Relaxed structures from a DFT study of interstitial Ar in Sc2O3 (Ia-3)

They can include metastable forms and reference structures, such as a clean host or a free molecule. Learned potentials proposed many of the starting structures, and made any amorphous part.

A periodic cell (ArO96Sc64, charge +1, atomic moments summing to 0.9 μB), relaxed in r2SCAN with forces of up to 0.11 eV/Å left:
161
Lattice="-9.8336 -9.8336 0 -9.8336 0 -9.8336 0 -9.8336 -9.8336" pbc="T T T"
O -11.174 -11.16 -18.732
O -16.048 -15.675 -18.271
O -13.781 -13.358 -18.323
Sc -12.681 -14.817 -17.251
Sc -11.9 -9.789 -17.212
Sc -9.855 -7.346 -16.864
Sc -14.773 -12.303 -16.816
O -10.013 -10.732 -16.362
Ar -11.374 -12.721 -16.27
O -8.564 -8.877 -16.156
O -16.093 -13.808 -16.144
O -15.704 -18.265 -16.039
O -13.828 -16.162 -16.048
O -13.337 -10.811 -15.998
O -18.277 -16.048 -15.692
O -11.265 -8.507 -15.677
O -13.57 -13.495 -15.537
Sc -12.31 -16.855 -14.744
Sc -14.84 -14.82 -14.743
Sc -9.837 -14.757 -14.741
Sc -17.21 -12.631 -14.744
Sc -7.37 -7.726 -14.741
Sc -9.863 -9.714 -14.618
Sc -12.676 -12.048 -14.376
O -13.359 -18.386 -13.805
O -16.191 -16.075 -13.771
O -8.487 -11.089 -13.775
O -13.366 -8.505 -13.795
O -11.305 -13.482 -13.72
O -10.777 -16.138 -13.469
O -11.234 -10.807 -13.458
O -10.774 -6.308 -13.462
O -18.368 -13.806 -13.358
O -8.579 -13.786 -13.375
O -15.689 -13.367 -13.441
O -6.202 -8.915 -13.355
O -8.862 -8.396 -13.432
O -13.492 -15.716 -13.344
O -14.018 -11.107 -13.328
Sc -14.755 -17.235 -12.618
Sc -9.865 -12.295 -12.639
Sc -16.86 -14.758 -12.282
Sc -11.967 -14.789 -12.258
Sc -12.683 -9.769 -12.252
Sc -7.71 -9.84 -12.262
Sc -2.808 -9.844 -12.291
Sc -11.939 -4.904 -12.304
Sc -9.83 -17.19 -11.951
Sc -14.801 -12.307 -11.864
Sc -4.914 -12.288 -11.939
Sc -9.831 -7.363 -11.929
O -11.121 -18.716 -11.243
O -8.553 -15.666 -11.234
O -13.465 -13.801 -11.225
O -18.726 -11.216 -11.162
O -6.198 -10.77 -11.206
O -16.042 -10.738 -11.224
O -11.12 -8.909 -11.243
O -8.523 -5.891 -11.249
O -10.752 -3.523 -11.166
O -10.778 -13.355 -11.103
O -8.909 -11.234 -11.115
O -3.976 -8.453 -11.105
O -13.82 -8.407 -11.113
O -5.843 -6.315 -11.107
O -11.225 -16.048 -10.758
O -16.137 -13.475 -10.762
O -6.313 -13.447 -10.765
O -13.356 -11.108 -10.751
O -3.51 -11.133 -10.766
O -8.441 -8.558 -10.756
O -11.228 -6.218 -10.793
Sc -17.154 -11.903 -9.898
Sc -9.816 -4.947 -9.886
Sc -7.383 -16.834 -9.841
Sc -9.841 -14.738 -9.829
Sc -4.935 -14.728 -9.83
Sc -12.289 -12.634 -9.82
Sc -7.381 -11.936 -9.818
Sc -4.9 -9.856 -9.815
Sc -14.742 -9.811 -9.817
Sc -9.834 -9.837 -9.822
Sc -12.287 -7.717 -9.832
Sc -2.457 -7.731 -9.836
Sc -7.361 -7.044 -9.83
Sc -4.906 -4.933 -9.822
Sc -12.258 -2.842 -9.85
O -8.356 -3.647 -8.975
O -8.449 -13.454 -8.892
O -11.23 -11.113 -8.887
O -6.29 -8.556 -8.893
O -16.148 -8.525 -8.903
O -13.377 -6.21 -8.91
O -3.511 -6.214 -8.892
O -10.777 -8.425 -8.553
O -0.934 -8.441 -8.556
O -8.874 -6.315 -8.552
O -11.111 -4.111 -8.598
O -8.439 -0.88 -8.586
O -8.908 -16.141 -8.55
O -13.817 -13.36 -8.544
O -15.658 -11.211 -8.548
O -5.85 -11.236 -8.523
O -11.127 -13.803 -8.429
O -8.545 -10.767 -8.431
O -13.462 -8.881 -8.436
O -3.606 -8.92 -8.406
O -6.189 -5.865 -8.434
Sc -9.593 -2.427 -7.955
Sc -9.842 -12.284 -7.716
Sc -14.771 -7.378 -7.736
Sc -4.905 -7.37 -7.728
Sc -7.751 -14.742 -7.379
Sc -16.841 -9.818 -7.385
Sc -11.944 -9.822 -7.371
Sc -7.029 -9.824 -7.376
Sc -7.708 -4.928 -7.376
Sc -2.814 -4.903 -7.368
Sc -9.844 -7.358 -7.034
Sc -4.914 -2.452 -7.024
O -13.464 -10.761 -6.311
O -8.55 -8.871 -6.322
O -11.144 -5.833 -6.306
O -1.291 -5.836 -6.31
O -6.2 -3.966 -6.311
O -8.841 -3.512 -6.273
O -8.91 -13.35 -6.197
O -10.776 -11.211 -6.206
O -5.866 -8.411 -6.212
O -3.993 -6.292 -6.205
O -11.233 -8.526 -5.861
O -3.526 -3.615 -5.855
O -6.321 -1.272 -5.864
O -6.28 -11.099 -5.849
O -8.461 -6.186 -5.848
Sc -9.831 -14.745 -4.912
Sc -12.291 -11.932 -4.923
Sc -9.841 -9.819 -4.929
Sc -4.93 -9.748 -4.929
Sc -7.391 -7.701 -4.918
Sc -2.477 -6.986 -4.913
Sc -4.931 -4.886 -4.916
Sc -7.401 -2.77 -4.934
Sc -4.914 -0.002 -4.914
O -8.437 -11.103 -4.003
O -6.328 -6.174 -3.976
O -1.395 -3.625 -3.998
O -8.904 -8.425 -3.641
O -5.886 -3.491 -3.629
O -3.981 -1.395 -3.627
O -11.123 -10.762 -3.532
O -6.218 -8.849 -3.529
O -3.642 -5.822 -3.521
Sc -9.833 -12.283 -2.837
Sc -4.932 -7.331 -2.807
Sc -7.73 -9.812 -2.486
Sc -7.04 -4.887 -2.461
O -3.63 -3.98 -1.381
O -5.863 -6.279 -1.287
O -8.438 -8.521 -0.962
Sc -9.829 -9.81 -0.055

A periodic cell (ArO48Sc32, charge -1, atomic moments summing to 0.7 μB), relaxed in r2SCAN with forces of up to 0.23 eV/Å left:
81
Lattice="0 0 -9.8336 0 9.8336 0 9.8336 0 0" pbc="T T T"
Ar 5.97 3.612 -9.77
Sc 2.449 7.712 -9.766
Sc 7.713 1.971 -9.718
Sc 9.577 4.754 -9.681
Sc 4.4 5.384 -9.72
O 3.497 1.303 -8.898
O 1.249 6.175 -8.929
O 8.386 8.559 -8.939
O 4.024 8.524 -8.555
O 9.103 1.145 -8.495
O 1.013 3.513 -8.548
O 5.851 6.234 -8.529
O 6.25 1.087 -8.443
O 8.19 3.493 -8.423
O 3.639 3.953 -8.414
O 8.482 6.033 -8.388
O 1.299 8.856 -8.436
Sc 9.809 7.393 -7.732
Sc 4.796 2.395 -7.641
Sc 2.752 0.009 -7.379
Sc 2.085 4.983 -7.426
Sc 7.716 9.811 -7.369
Sc 7.157 4.946 -7.314
Sc 9.63 2.62 -7.129
Sc 4.85 7.342 -7.059
O 1.256 0.938 -6.317
O 5.861 3.547 -6.33
O 3.587 5.854 -6.286
O 6.166 8.916 -6.337
O 3.925 1.395 -6.203
O 0.919 6.348 -6.209
O 8.854 8.467 -6.208
O 8.487 4.145 -6.065
O 8.381 1.348 -5.887
O 1.312 3.656 -5.881
O 3.486 8.554 -5.878
O 6.271 6.24 -5.831
Sc 2.354 2.129 -4.962
Sc 4.876 4.937 -4.953
Sc 4.885 0.004 -4.931
Sc 9.804 0.041 -4.95
Sc 7.347 2.839 -4.892
Sc 0.007 4.948 -4.859
Sc 2.418 7.055 -4.928
Sc 7.346 7.746 -4.923
O 6.25 1.311 -4.01
O 3.472 3.633 -4.046
O 1.342 8.567 -3.995
O 8.392 6.242 -3.947
O 0.902 1.408 -3.657
O 3.952 6.321 -3.692
O 5.823 8.483 -3.655
O 3.58 0.95 -3.558
O 8.865 3.542 -3.625
O 6.141 3.984 -3.548
O 1.243 5.922 -3.517
O 8.51 8.923 -3.536
Sc 4.843 2.471 -2.819
Sc 9.776 7.383 -2.779
Sc 6.994 0.04 -2.469
Sc 2.699 4.893 -2.524
Sc 7.641 4.952 -2.469
Sc 2.088 9.829 -2.48
Sc 9.818 2.475 -2.15
Sc 4.853 7.432 -2.189
O 8.59 0.87 -1.386
O 5.83 1.384 -1.351
O 1.174 3.978 -1.392
O 6.042 5.945 -1.404
O 3.613 8.962 -1.385
O 3.815 3.599 -1.345
O 8.783 6.275 -1.262
O 0.949 8.394 -1.31
O 3.279 6.342 -1.182
O 8.359 3.55 -1.111
O 1.395 1.267 -0.975
O 6.278 8.587 -0.965
Sc 4.915 0.055 -0.04
Sc 2.405 2.81 -0.044
Sc 7.303 7.047 -0.02
Sc 0.046 9.726 -0.039

A periodic cell (ArO48Sc32, charge +1, atomic moments summing to 0.9 μB), relaxed in r2SCAN:
81
Lattice="0 0 -9.8336 0 9.8336 0 9.8336 0 0" pbc="T T T"
Sc 2.481 7.958 -9.61
O 3.515 1.329 -8.915
O 6.356 3.623 -8.875
O 1.396 6.279 -8.864
O 8.422 8.568 -8.895
O 0.958 3.555 -8.585
O 5.882 6.342 -8.577
O 8.866 1.435 -8.543
O 3.664 3.977 -8.489
O 8.542 5.864 -8.475
O 6.201 0.958 -8.449
O 4.025 8.591 -8.449
O 1.264 8.984 -8.372
Sc 4.917 2.467 -7.721
Sc 9.814 7.393 -7.737
Sc 7.711 0.012 -7.378
Sc 2.141 4.94 -7.411
Sc 7.042 4.916 -7.392
Sc 2.834 0.066 -7.33
Sc 0.009 2.464 -7.056
Sc 4.921 7.395 -7.024
O 8.529 3.945 -6.387
O 1.277 0.938 -6.312
O 3.649 5.869 -6.301
O 0.938 6.328 -6.26
O 6.197 8.907 -6.301
O 3.998 1.381 -6.212
O 5.869 3.54 -6.222
O 8.883 8.445 -6.206
O 8.452 1.282 -5.865
O 1.399 3.62 -5.896
O 6.332 6.222 -5.895
O 3.516 8.541 -5.83
Sc 2.437 2.043 -4.975
Sc 9.781 4.925 -5.031
Sc 9.825 -0.001 -4.936
Sc 7.381 2.791 -4.948
Sc 4.987 4.938 -4.94
Sc 2.439 6.998 -4.946
Sc 7.365 7.748 -4.936
Sc 4.899 9.812 -4.9
O 3.631 3.506 -4.192
O 6.316 1.273 -3.992
O 8.427 6.228 -4.014
O 1.377 8.502 -3.96
O 8.889 3.521 -3.683
O 1.259 5.714 -3.745
O 0.937 1.39 -3.643
O 5.833 8.417 -3.616
O 3.623 0.928 -3.518
O 6.226 3.967 -3.546
O 3.938 6.182 -3.519
O 8.519 8.918 -3.541
Sc 4.963 2.431 -2.86
Sc 9.767 7.425 -2.861
Sc 2.7 4.561 -2.847
Sc 7.019 0.014 -2.46
Sc 7.752 4.918 -2.502
Sc 2.072 0.018 -2.436
Sc 9.793 2.447 -2.144
Sc 4.957 7.387 -2.08
Ar 2.031 6.453 -1.55
O 1.258 3.917 -1.48
O 8.509 0.963 -1.398
O 3.941 3.644 -1.41
O 6.245 5.859 -1.447
O 3.585 8.903 -1.352
O 5.836 1.441 -1.296
O 8.92 6.316 -1.324
O 0.797 8.602 -1.295
O 8.432 3.646 -0.954
O 6.309 8.575 -0.951
O 1.383 1.324 -0.935
O 4.022 6.545 -0.19
Sc 4.925 0.058 -0.007
Sc 9.802 0.059 0
Sc 7.388 2.118 -0.002
Sc 2.455 2.84 -0.04
Sc 5.037 4.804 -0.046
Sc 9.816 4.915 -0.012
Sc 7.405 7.053 -0.04

A periodic cell (ArO48Sc32, charge +2), relaxed in HSE06 with forces of up to 0.43 eV/Å left:
81
Lattice="0 0 -9.8336 0 9.8336 0 9.8336 0 0" pbc="T T T"
Sc 7.423 2.053 -9.821
Sc 2.466 2.756 -9.828
Sc 5.205 4.594 -9.777
Sc 9.823 4.904 -9.827
Sc 7.365 6.982 -9.811
Sc 2.24 8.022 -9.704
Sc 5.03 9.822 -9.698
O 1.353 6.293 -8.888
O 8.379 8.521 -8.893
O 3.549 1.263 -8.835
O 6.43 3.513 -8.783
O 5.837 6.175 -8.563
O 8.885 1.381 -8.527
O 0.976 3.543 -8.539
O 3.707 3.938 -8.46
O 3.936 8.386 -8.536
O 6.225 0.921 -8.387
O 8.532 5.834 -8.431
O 1.198 8.982 -8.383
Sc 9.786 7.344 -7.705
Sc 4.917 2.394 -7.647
Sc 2.123 4.901 -7.355
Sc 7.062 4.885 -7.308
Sc 2.82 9.82 -7.318
Sc 7.727 9.806 -7.343
Sc 0.012 2.442 -7.022
Sc 4.9 7.302 -7.028
O 1.29 0.913 -6.301
O 8.556 3.937 -6.291
O 3.627 5.81 -6.259
O 6.196 8.832 -6.336
O 3.986 1.318 -6.188
O 5.878 3.479 -6.174
O 0.942 6.28 -6.213
O 8.889 8.423 -6.208
O 8.448 1.263 -5.854
O 1.403 3.602 -5.85
O 6.304 6.162 -5.85
O 3.53 8.484 -5.84
Sc 2.439 2.013 -4.951
Sc 7.41 7.689 -4.966
Sc 7.389 2.755 -4.896
Sc 4.951 4.84 -4.93
Sc 9.814 4.891 -4.942
Sc 2.438 6.993 -4.894
Sc 4.91 9.775 -4.926
Sc 9.805 9.803 -4.921
O 3.564 3.484 -4.079
O 6.303 1.226 -3.961
O 8.43 6.178 -3.977
O 1.323 8.496 -4.006
O 5.917 8.383 -3.691
O 0.915 1.378 -3.632
O 8.9 3.505 -3.625
O 3.607 0.861 -3.542
O 6.214 3.912 -3.511
O 1.271 5.802 -3.549
O 3.951 6.123 -3.522
O 8.527 8.866 -3.53
Sc 4.932 2.358 -2.811
Sc 9.797 7.353 -2.809
Sc 2.695 4.612 -2.742
Sc 2.002 0.006 -2.523
Sc 7.755 4.853 -2.48
Sc 7.032 9.815 -2.463
Sc 5.174 7.254 -2.324
Sc 9.81 2.442 -2.092
O 3.416 8.276 -1.881
O 8.51 0.925 -1.4
O 1.29 3.961 -1.402
O 6.186 5.752 -1.379
O 3.975 3.501 -1.345
O 8.857 6.272 -1.285
O 0.814 8.488 -1.272
O 5.874 1.359 -1.243
O 6.224 8.477 -0.984
O 3.368 9.46 -1.046
O 1.305 1.321 -0.918
O 8.439 3.601 -0.922
Ar 3.294 5.968 -0.653
Sc 9.741 0.037 -0.008

A periodic cell (ArO48Sc32, charge +1, net moment 1 μB), relaxed in HSE06 with forces of up to 0.10 eV/Å left:
81
Lattice="0 0 -9.8336 0 9.8336 0 9.8336 0 0" pbc="T T T"
Sc 4.93 9.817 -9.81
O 1.451 6.189 -8.982
O 3.534 1.284 -8.903
O 6.284 3.596 -8.916
O 8.487 8.501 -8.9
O 8.879 1.39 -8.571
O 0.941 3.515 -8.563
O 8.534 5.715 -8.612
O 1.385 8.931 -8.591
O 3.623 3.965 -8.451
O 5.871 6.282 -8.497
O 4.004 8.439 -8.538
O 6.217 0.922 -8.424
Sc 0.227 7.394 -7.968
Sc 4.893 2.449 -7.745
Sc 2.812 0.006 -7.39
Sc 7.745 0.056 -7.396
Sc 6.972 4.842 -7.432
Sc 2.096 4.9 -7.39
Sc 9.808 2.482 -7.047
Sc 4.885 7.353 -6.994
Ar 8.283 6.954 -6.462
O 9.634 8.932 -6.542
O 1.261 0.962 -6.331
O 8.507 3.996 -6.317
O 3.57 5.856 -6.319
O 0.97 6.315 -6.284
O 3.946 1.403 -6.221
O 5.825 3.516 -6.232
O 6.318 8.86 -6.177
O 8.396 1.326 -5.862
O 1.354 3.628 -5.864
O 3.537 8.56 -5.866
O 6.084 6.187 -5.711
Sc 4.891 0.064 -4.928
Sc 2.444 2.122 -4.921
Sc 7.332 2.831 -4.921
Sc 4.812 4.873 -4.922
Sc 9.819 4.895 -4.918
Sc 2.421 7.051 -4.938
Sc 9.8 0.125 -4.802
Sc 6.995 7.626 -4.568
O 6.281 1.309 -3.964
O 3.459 3.612 -3.951
O 1.34 8.578 -3.973
O 8.355 6.182 -3.913
O 0.957 1.434 -3.62
O 8.877 3.519 -3.646
O 1.247 5.873 -3.564
O 3.935 6.31 -3.615
O 8.428 8.861 -3.648
O 3.607 0.954 -3.542
O 6.158 3.966 -3.528
O 5.661 8.54 -3.504
Sc 4.888 2.466 -2.797
Sc 9.795 7.369 -2.839
Sc 2.109 0.001 -2.466
Sc 2.779 4.922 -2.469
Sc 7.692 4.879 -2.45
Sc 6.974 0.047 -2.427
Sc 9.829 2.474 -2.115
Sc 4.859 7.354 -2.041
O 8.535 0.922 -1.43
O 1.289 3.951 -1.429
O 6.192 5.854 -1.386
O 3.618 8.911 -1.377
O 5.843 1.394 -1.276
O 3.965 3.538 -1.288
O 8.893 6.295 -1.326
O 0.92 8.44 -1.331
O 1.379 1.289 -0.959
O 8.436 3.59 -0.967
O 3.526 6.198 -0.942
O 6.307 8.538 -0.926
Sc 9.83 0.01 -0.057
Sc 9.826 4.884 -0.058
Sc 2.506 7.754 -0.067
Sc 7.371 2.103 -0.015
Sc 2.453 2.8 -0.011
Sc 4.894 4.906 -0.002
Sc 7.395 6.986 -0.016

A periodic cell (ArO48Sc32), relaxed in HSE06 with forces of up to 0.13 eV/Å left:
81
Lattice="0 0 -9.8336 0 9.8336 0 9.8336 0 0" pbc="T T T"
O 3.837 1.425 -9.259
O 6.289 3.637 -8.919
O 1.386 6.253 -8.916
O 8.45 8.567 -8.904
O 5.83 6.311 -8.559
O 6.255 0.922 -8.453
O 8.855 1.412 -8.536
O 3.53 3.974 -8.534
O 8.488 5.918 -8.454
O 3.99 8.445 -8.513
O 0.598 3.826 -8.429
O 1.303 8.849 -8.423
Ar 1.689 1.677 -8.159
Sc 4.928 2.422 -7.816
Sc 9.811 7.381 -7.721
Sc 7.739 0.005 -7.373
Sc 2.026 4.927 -7.418
Sc 6.984 4.937 -7.404
Sc 2.84 9.598 -7.198
Sc 9.607 2.63 -6.996
Sc 4.937 7.327 -7.008
O 3.971 1.301 -6.313
O 3.597 5.82 -6.33
O 6.213 8.874 -6.319
O 5.821 3.51 -6.242
O 8.444 4.06 -6.247
O 0.921 6.289 -6.202
O 8.871 8.438 -6.194
O 1.411 0.594 -6.008
O 1.305 3.528 -5.868
O 6.286 6.192 -5.864
O 8.444 1.322 -5.848
O 3.596 8.441 -5.773
Sc 4.877 4.876 -4.965
Sc 2.422 2.025 -4.911
Sc 7.329 2.829 -4.905
Sc 9.819 4.914 -4.884
Sc 2.436 6.981 -4.9
Sc 7.374 7.703 -4.922
Sc 4.958 9.82 -4.924
Sc 9.811 9.814 -4.851
O 6.311 1.28 -4.01
O 3.512 3.597 -4.019
O 8.442 6.192 -3.981
O 1.387 8.488 -3.919
O 3.638 0.921 -3.55
O 0.923 1.387 -3.584
O 8.875 3.519 -3.627
O 6.193 3.975 -3.556
O 3.975 6.283 -3.646
O 5.859 8.442 -3.646
O 1.281 5.83 -3.531
O 8.528 8.845 -3.498
Sc 4.941 2.436 -2.854
Sc 9.824 7.373 -2.799
Sc 2.83 4.935 -2.511
Sc 7.705 4.917 -2.466
Sc 2.118 9.815 -2.456
Sc 7.041 9.824 -2.465
Sc 0.005 2.467 -2.1
Sc 4.917 7.374 -2.135
O 8.569 0.934 -1.387
O 5.923 1.387 -1.351
O 4.062 3.597 -1.398
O 1.323 3.993 -1.399
O 6.193 5.859 -1.398
O 3.644 8.87 -1.401
O 8.847 6.34 -1.312
O 0.936 8.451 -1.271
O 1.413 1.304 -0.986
O 8.437 3.643 -0.969
O 3.52 6.214 -0.963
O 6.34 8.528 -0.993
Sc 2.63 2.85 -0.234
Sc 7.383 2.118 -0.025
Sc 4.917 4.956 -0.021
Sc 9.813 4.984 -0.027
Sc 7.375 7.04 -0.017
Sc 2.466 7.738 0
Sc 4.984 9.813 -0.025
Sc 9.827 9.827 -0.012

A periodic cell (ArO48Sc32, charge -1, net moment 1 μB), relaxed in HSE06:
81
Lattice="0 0 -9.8336 0 9.8336 0 9.8336 0 0" pbc="T T T"
Sc 4.873 4.911 -9.809
Sc 4.941 9.797 -9.826
O 1.418 6.234 -8.952
O 3.54 1.288 -8.916
O 6.263 3.576 -8.915
O 8.508 8.479 -8.934
O 8.465 5.623 -8.665
O 8.897 1.39 -8.57
O 0.938 3.53 -8.571
O 1.398 8.981 -8.584
O 5.847 6.275 -8.469
O 4.005 8.44 -8.543
O 6.224 0.91 -8.441
O 3.605 3.955 -8.428
Sc 0.215 7.521 -7.854
Sc 4.905 2.426 -7.753
Sc 2.817 0.038 -7.383
Sc 6.945 4.812 -7.432
Sc 2.08 4.936 -7.394
Sc 7.8 0.003 -7.343
Sc 9.826 2.485 -7.045
Sc 4.886 7.368 -6.979
Ar 8.195 6.778 -6.513
O 9.412 8.882 -6.505
O 1.336 1.053 -6.332
O 8.511 3.981 -6.32
O 3.554 5.862 -6.318
O 0.966 6.337 -6.252
O 3.976 1.415 -6.226
O 5.825 3.504 -6.226
O 6.275 8.855 -6.21
O 8.415 1.351 -5.855
O 1.371 3.666 -5.867
O 3.513 8.573 -5.871
O 6.036 6.183 -5.709
Sc 4.922 0.064 -4.946
Sc 9.815 0.061 -4.924
Sc 2.439 2.128 -4.927
Sc 7.349 2.837 -4.921
Sc 0.002 4.907 -4.913
Sc 4.819 4.89 -4.894
Sc 2.43 7.047 -4.928
Sc 7.016 7.572 -4.507
O 6.298 1.329 -3.97
O 8.465 6.173 -3.959
O 1.361 8.569 -3.981
O 3.46 3.621 -3.932
O 8.875 3.531 -3.65
O 3.609 0.973 -3.551
O 0.952 1.428 -3.633
O 3.905 6.306 -3.62
O 8.441 8.86 -3.59
O 6.154 3.956 -3.524
O 1.268 5.87 -3.546
O 5.627 8.638 -3.515
Sc 4.89 2.462 -2.797
Sc 9.803 7.388 -2.846
Sc 2.117 0.008 -2.483
Sc 2.782 4.927 -2.458
Sc 7.664 4.957 -2.49
Sc 6.98 0.034 -2.447
Sc 9.818 2.475 -2.134
Sc 4.976 7.304 -2.111
O 8.534 0.931 -1.42
O 1.288 3.951 -1.431
O 3.625 8.918 -1.388
O 5.848 1.388 -1.284
O 3.958 3.526 -1.275
O 6.198 5.768 -1.271
O 8.892 6.313 -1.341
O 0.936 8.45 -1.335
O 1.381 1.296 -0.964
O 8.432 3.595 -0.984
O 3.534 6.199 -0.945
O 6.323 8.516 -0.929
Sc 9.831 0.013 -0.063
Sc 9.818 4.905 -0.066
Sc 2.514 7.761 -0.072
Sc 7.38 2.099 -0.012
Sc 2.445 2.801 -0.008
Sc 7.398 6.957 -0.005

A periodic cell (ArO48Sc32, charge -2), relaxed in HSE06:
81
Lattice="0 0 -9.8336 0 9.8336 0 9.8336 0 0" pbc="T T T"
Sc 4.863 4.908 -9.787
O 1.424 6.233 -8.958
O 3.539 1.289 -8.91
O 6.262 3.572 -8.891
O 8.513 8.482 -8.94
O 8.47 5.632 -8.659
O 8.898 1.39 -8.57
O 0.936 3.532 -8.569
O 1.402 8.981 -8.596
O 5.838 6.28 -8.465
O 3.999 8.439 -8.548
O 6.224 0.91 -8.44
O 3.599 3.943 -8.41
Sc 0.22 7.517 -7.867
Sc 4.911 2.428 -7.736
Sc 2.815 0.04 -7.385
Sc 6.936 4.825 -7.41
Sc 2.088 4.941 -7.386
Sc 7.796 -0.001 -7.346
Sc 9.827 2.49 -7.047
Sc 4.881 7.37 -6.984
Ar 8.197 6.814 -6.524
O 9.435 8.9 -6.524
O 1.34 1.063 -6.335
O 8.515 3.982 -6.322
O 3.555 5.871 -6.306
O 0.964 6.337 -6.26
O 3.975 1.414 -6.224
O 5.836 3.503 -6.208
O 6.257 8.865 -6.234
O 8.416 1.348 -5.86
O 1.38 3.667 -5.873
O 3.502 8.576 -5.876
O 6.05 6.172 -5.771
Sc 4.931 0.052 -4.949
Sc 9.816 0.062 -4.926
Sc 2.45 2.14 -4.926
Sc 7.349 2.826 -4.913
Sc 0.008 4.901 -4.907
Sc 2.426 7.045 -4.931
Sc 4.878 4.949 -4.806
Sc 7.012 7.527 -4.483
O 6.301 1.311 -3.976
O 8.523 6.192 -4.012
O 1.358 8.574 -3.985
O 3.466 3.63 -3.922
O 8.871 3.539 -3.657
O 3.602 0.976 -3.558
O 0.948 1.438 -3.638
O 3.855 6.32 -3.612
O 8.443 8.864 -3.6
O 6.155 3.898 -3.506
O 1.266 5.863 -3.542
O 5.617 8.648 -3.519
Sc 9.799 7.391 -2.855
Sc 4.885 2.449 -2.792
Sc 2.115 0.012 -2.482
Sc 6.974 0.011 -2.451
Sc 2.772 4.928 -2.45
Sc 7.598 5.053 -2.547
Sc 9.794 2.489 -2.137
Sc 5.059 7.235 -2.15
O 8.53 0.924 -1.423
O 1.281 3.949 -1.43
O 3.608 8.953 -1.379
O 5.847 1.379 -1.285
O 3.949 3.513 -1.264
O 8.894 6.316 -1.348
O 0.932 8.455 -1.341
O 6.207 5.712 -1.192
O 1.372 1.301 -0.965
O 8.437 3.581 -0.96
O 3.539 6.186 -0.942
O 6.317 8.505 -0.917
Sc 9.828 0.015 -0.068
Sc 9.799 4.898 -0.078
Sc 2.528 7.76 -0.093
Sc 7.377 2.105 -0.016
Sc 2.44 2.797 -0.002
Sc 7.397 6.948 -0.004
Sc 4.936 9.789 -0.003

A periodic cell (ArO48Sc32, charge +2), relaxed in DD-RSH-CAM with forces of up to 0.14 eV/Å left:
81
Lattice="0 0 -9.8336 0 9.8336 0 9.8336 0 0" pbc="T T T"
Sc 7.424 2.056 -9.822
Sc 2.465 2.749 -9.828
Sc 5.207 4.592 -9.771
Sc 9.817 4.907 -9.824
Sc 7.364 6.986 -9.811
Sc 2.234 8.022 -9.703
Sc 5.026 9.824 -9.702
O 1.347 6.296 -8.888
O 8.384 8.518 -8.884
O 3.558 1.266 -8.831
O 6.43 3.505 -8.781
O 5.839 6.173 -8.558
O 8.881 1.375 -8.529
O 0.98 3.55 -8.542
O 3.698 3.935 -8.469
O 3.929 8.394 -8.531
O 6.229 0.925 -8.391
O 8.527 5.84 -8.434
O 1.2 8.982 -8.383
Sc 4.917 2.401 -7.65
Sc 9.786 7.343 -7.705
Sc 2.119 4.898 -7.356
Sc 7.063 4.886 -7.31
Sc 2.818 9.819 -7.317
Sc 7.729 9.808 -7.342
Sc 0.012 2.441 -7.03
Sc 4.898 7.308 -7.028
O 1.294 0.919 -6.294
O 8.553 3.933 -6.286
O 3.621 5.813 -6.258
O 6.201 8.832 -6.329
O 3.983 1.317 -6.191
O 5.88 3.486 -6.179
O 0.946 6.272 -6.218
O 8.886 8.425 -6.211
O 8.456 1.271 -5.857
O 1.395 3.596 -5.858
O 6.298 6.168 -5.857
O 3.538 8.485 -5.837
Sc 7.411 7.686 -4.966
Sc 2.438 2.018 -4.945
Sc 7.388 2.756 -4.896
Sc 4.952 4.846 -4.928
Sc 9.817 4.89 -4.939
Sc 2.439 6.994 -4.899
Sc 4.915 9.778 -4.926
Sc 9.806 9.803 -4.924
O 3.571 3.482 -4.073
O 6.302 1.229 -3.953
O 8.436 6.179 -3.975
O 1.316 8.488 -4.003
O 5.92 8.387 -3.691
O 0.915 1.371 -3.632
O 8.892 3.513 -3.62
O 1.28 5.804 -3.56
O 3.607 0.863 -3.546
O 6.215 3.908 -3.518
O 3.95 6.119 -3.521
O 8.525 8.864 -3.538
Sc 4.932 2.358 -2.802
Sc 9.791 7.352 -2.81
Sc 2.698 4.615 -2.739
Sc 2.002 0.003 -2.527
Sc 7.749 4.857 -2.474
Sc 7.035 9.81 -2.46
Sc 5.168 7.252 -2.322
Sc 9.818 2.444 -2.096
O 3.415 8.273 -1.873
O 8.511 0.927 -1.396
O 1.297 3.96 -1.393
O 6.186 5.758 -1.37
O 3.973 3.506 -1.34
O 8.856 6.27 -1.287
O 0.818 8.493 -1.279
O 5.878 1.35 -1.245
O 3.366 9.434 -1.052
O 6.218 8.474 -0.988
O 1.302 1.319 -0.921
O 8.449 3.598 -0.928
Ar 3.292 5.966 -0.651
Sc 9.743 0.033 -0.007
